DFT (PBE) run on ReMoTe4, 2D form (remark: without LO-TO splitting) finished: highest-frequency Γ mode without LO–TO splitting = 256 cm-1
PBE0@PBE run on GeC (space group R-3m) (remark: doubtful: differences from other cells or methods may come from unequal k-meshes, smearings or other settings) finished: computed lowest direct bandgap = 3.084 eV
DFT (PBEsol) run on rock-salt InP (space group Fm-3m) (remark: without LO-TO splitting) finished: highest-frequency Γ mode without LO–TO splitting = 173 cm-1; vs observed: InP (zincblende, F-43m): highest zone-centre phonon = 308.2 cm⁻¹ (4.2 K, quoted from earlier work)
DFT (PBEsol) run on PbHgTe2 (space group P3m1) finished: directionally averaged hole effective mass (harmonic mean) = 0.426 m_0